Calculated properties

- Fe (iron) (Im-3m), (001) in-plane biaxial strain of +0.8%: MACE-MPA-0 (machine-learned potential) volume per atom 12.0 Å3/atom [measured: unstrained Fe (Im-3m): volume = 11.76 Å³/atom (298 K, diffraction)]
- intermetallic Ni2CuIn (Amm2): PET-OMat-S (machine-learned potential) volume per atom 13.3 Å3/atom
- rubidium potassium lanthanum telluride (RbKLa2Te4) (C2/m): MACE-MPA-0 (machine-learned potential) volume per atom 41.0 Å3/atom
- MoSi2-type TaNi2, at p = 6 GPa: DFT (PBE) volume per atom 12.9 Å3/atom [measured: TaNi2 (I4/mmm) at ambient pressure: volume = 13.11 Å³/atom (diffraction)]
- scandium gallium nitride (Sc3GaN4) (P4/mmm): DFT (PBEsol) volume per atom 10.8 Å3/atom
- Zn2STe (P63mc): DFT (PBEsol) volume per atom 23.5 Å3/atom
- ScB5P6 (Amm2): PBE+D3(BJ) volume per atom 15.5 Å3/atom
- manganese cobalt nickel antimonide (Mn2CoNiSb2) (R3m), (11-20) in-plane biaxial strain of -1.6%: MACE-MPA-0 (machine-learned potential) volume per atom 16.7 Å3/atom
- NbO2 (niobium dioxide) (P63/mmc): DFT (LDA) volume per atom 12.1 Å3/atom [measured: NbO2 (I41/a): volume = 11.68 Å³/atom (diffraction)]
- face-centered cubic platinum: GFN1-xTB (tight binding) volume per atom 17.3 Å3/atom [measured: volume = 15.08 Å³/atom (diffraction)]
- MgSnSeTe (P-6m2), at p = 0.5 GPa: r2SCAN+rVV10 volume per atom 34.8 Å3/atom
- indium aluminum phosphide (InAlP2) (P-4m2): DFT (PBEsol) volume per atom 22.8 Å3/atom
- cadmium zinc tungsten oxide (CdZnW2O8) (P2), uniaxial strain ε = -0.8% along [001]: DFT (PBE) volume per atom 12.3 Å3/atom
- LiGaO2 (lithium gallate) (P41212): MACE-MPA-0+D3(BJ) (machine-learned potential) volume per atom 11.4 Å3/atom [measured: LiGaO2 (Pna21): volume = 10.75 Å³/atom (diffraction)]
- Co3Ge2S2 (R-3m), uniaxial strain ε = +1.2% along [0001]: DFT (PBEsol) volume per atom 13.2 Å3/atom
- hafnium titanium nitride (Hf2Ti5N7) (C2/m), C2/m atomic arrangement with 48% mixed pairs: DFT (r2SCAN) volume per atom 10.2 Å3/atom
- lead tin sulfide (PbSn3S4) (R-3m): DFT (PBE) volume per atom 25.5 Å3/atom
- molybdenum cobalt sulfide (Mo2CoS4) (C2/m): GFN1-xTB (tight binding) volume per atom 16.0 Å3/atom [measured: volume = 15.82 Å³/atom (diffraction)]
- Cd7S5Se2 (R3m), (0001) in-plane biaxial strain of -1.5%: Stillinger-Weber (force field) volume per atom 25.1 Å3/atom
- lead hafnium zirconium oxide (Pb5Hf4ZrO15) (Cmm2): MACE-MPA-0 (machine-learned potential) volume per atom 14.7 Å3/atom
- face-centered cubic silver: DFT (r2SCAN) volume per atom 17.4 Å3/atom [measured: volume = 16.87 Å³/atom (diffraction)]
- scandium tantalum carbide (ScTaC2) (P63/mmc): PET-MAD-S 1.6 (machine-learned potential) volume per atom 11.8 Å3/atom
- Cr2F5 (chromium(II,III) fluoride) (C2/c), uniaxial strain ε = -2.25% along [010]: PET-OMat-S (machine-learned potential) volume per atom 13.4 Å3/atom [measured: unstrained Cr2F5 (C2/c): volume = 12.87 Å³/atom (diffraction)]
- rubidium lanthanum hafnium oxide (RbLaHf2O6) (P4/mmm): SevenNet-l3i5 (machine-learned potential) volume per atom 14.2 Å3/atom